First-principles data

Within DFT-r2SCAN, a Li dopant on a Si site in alpha-quartz silica (#154) (16.7% Li doping) (remark: doubtful: the cells may differ in a second way, such as a distortion that only some of them made, so their differences needn't come from the stated change) is found to have a lattice constant c of 5.951 Å, a mean distance from the doped site to its 4 nearest neighbours of 1.924 Å and a change in volume per atom of 9.421 %.
Au substituting for Si in BaSi2 (P6/mmm) (1 in 24) was studied in DFT-r2SCAN (remark: doubtful: the cells may differ in a second way, such as a distortion that only some of them made, so their differences needn't come from the stated change), where its lattice constant c equals 5.152 Å and its change in volume per atom equals 0.496 %.
the francium cadmium phosphide FrCdP (#129) was studied in DFT-HSE06 (remark: doubtful: the cell may not be fully relaxed), where its lattice constant c equals 9.250 Å and its density equals 6.349 g/cm³.
vanadyl molybdate (#85) was studied in DFT-PBEsol (remark: doubtful), where its lattice constant c equals 4.435 Å. When VMoO5 (P4/n) is measured, a = 6.608, c = 4.265 Å (diffraction).
Within DFT-r2SCAN, a Cr dopant on a Fe site (site 4 of 4) in Fe4PtPd2Ni3 intermetallic (#99) (25% Cr doping) (remark: doubtful) is found to have a lattice constant c of 17.96 Å.
Ga2SiO (#43) was studied in DFT-r2SCAN, where its lattice constant c equals 10.49 Å, its density equals 4.592 g/cm³, its mean distance to the nearest neighbour equals 2.147 Å and its mean distance from Si to its 4 nearest neighbours equals 2.363 Å.
An Ag dopant on a Nb site (site 3 of 3) in barium niobium oxide BaNb7O9 (#123) (14.3% Ag doping) was studied in DFT-r2SCAN, where its lattice constant c equals 12.79 Å, its mean distance from the doped site to its 4 nearest neighbours equals 2.257 Å and its change in volume per atom equals 1.266 %.
Within DFT-r2SCAN, a Te dopant on a vanadium site in scheelite-type scandium vanadate (#88) (1 out of 4) is found to have a lattice constant c of 10.52 Å, a mean distance from the doped site to its 4 nearest neighbours of 1.882 Å and a change in volume per atom of 0.561 %.
Within DFT-PBEsol, a Cd dopant on a Pd site (site 2 of 4) in Pd9NiSn2 intermetallic (#123) (11.1% Cd doping) is found to have a lattice constant c of 12.14 Å and a mean distance from the doped site to its 12 nearest neighbours of 2.888 Å.
Within DFT-r2SCAN, a Ta dopant on a Sb site (6-fold site) in Sb4Te3 (#166) (1 out of 16) (remark: doubtful) is found to have a lattice constant c of 43.34 Å.
A Pb dopant on a Na site in sodium mercury selenide Na2HgSe2 (#139) (1 out of 10) was studied in DFT-r2SCAN (remark: doubtful: two programs disagree under PBEsol), where its lattice constant c equals 16.32 Å.
Within DFT-r2SCAN, a La dopant on a Ti site in δ′-dititanium nitride (1 out of 20) is found to have a lattice constant c of 8.961 Å, a mean distance from the doped site to its 3 nearest neighbours of 2.412 Å and a change in volume per atom of 4.273 %.